Q: What does hybrid DFT (HSE06) give for the (10-10) surface plane of Hf3Ti2In3 (P63/mcm) (14.2 Å film) (remark: doubtful: it includes the strain energy of another functional's geometry)?
A: The E_surf is 1.71 J/m2.

Task: estimate the hybrid DFT (HSE06) result for Rh2PtIn (I4/mmm).
Answer: DOS near E_F (about ±0.2 eV) 0.959 states/eV per atom and avg. Fermi velocity v_F 2.893 10⁵ m/s

Q: What does DFT (LDA) give for ordered Hg0.4Zn0.3Cd0.3S0.6Te0.4 (Cm)?
A: The calculated E_gap is 0.00 eV.

Q: What does r2SCAN+D3(BJ)-ATM give for zirconium incorporated on the hafnium sublattice (Zr_{Hf}) in HfI4 (hafnium tetraiodide) (P2/c) (25% Zr)?
A: The calculated width of the largest electronic gap close to E_F is 2.224 eV and the calculated energy gap between occupied and unoccupied states is 2.224 eV.

Task: estimate the hybrid DFT (HSE06) result for the (0001) surface of Mg3YCu3 (P63/m) (10.9 Å film).
Answer: calculated E_gap 0.00 eV

Q: What does r2SCAN+rVV10+SOC give for an ultrathin sheet of Li2TeI6 (R-3) (1 layer)?
A: The VBM depth below vacuum is 6.46 eV.

Task: estimate the DFT (r2SCAN) result for ordered Cd0.75Hg0.25Se (Pmc21).
Answer: cell volume per atom 29.0 Å^3/atom

Q: What does hybrid DFT (HSE06) give for the (010) surface plane of Mg8Ag2In (Imm2) (14.2 Å film) (remark: doubtful)?
A: The DOS near E_F (about ±0.2 eV) is 0.375 states/eV per atom.

Q: What does DD-r2SCANH give for a neutral vacancy on the palladium sublattice (V_{Pd}) in PdSnSe3 (C2/m) (30-atom cell) (remark: doubtful)?
A: The calculated width of the largest electronic gap close to E_F is 0.845 eV and the calculated energy gap between occupied and unoccupied states is 0.845 eV.

In experiments on UAsTe (P4/nmm), the volume is 25.36 Å³/atom (diffraction).
Q: What does DFT (r2SCAN) give for UAsTe (P4/nmm)?
A: The cell volume per atom is 26.1 Å^3/atom.

Q: What does HSEsol+SOC give for Y2PtSi3 (Fmmm)?
A: The DOS near E_F (about ±0.4 eV) is 0.299 states/eV per atom.

Task: estimate the rVV10 result for In substituting for Hf in BaPbHf2O6 (Amm2) (1 in 6) (remark: doubtful: the moment doesn't fit the electron count, so bands are partly filled on this k-mesh).
Answer: calculated width of the largest electronic gap close to E_F 3.853 eV and calculated energy gap between occupied and unoccupied states 0.000 eV